Simulation summary

zinc-blende InP in F-43m, at 3 GPa by r²SCAN → volume 25 Å^3/atom; vs lab value: InP (F-43m) at ambient pressure: volume 25.27 Å³/atom (diffraction)
rhombohedral calcium digermanide (CaGe<sub>2</sub>) in R-3m, #166, keeping the CaSi<sub>2</sub> lattice by GGA-PBEsol → ρλ product along [001] 33.00 10⁻¹⁶ Ω m²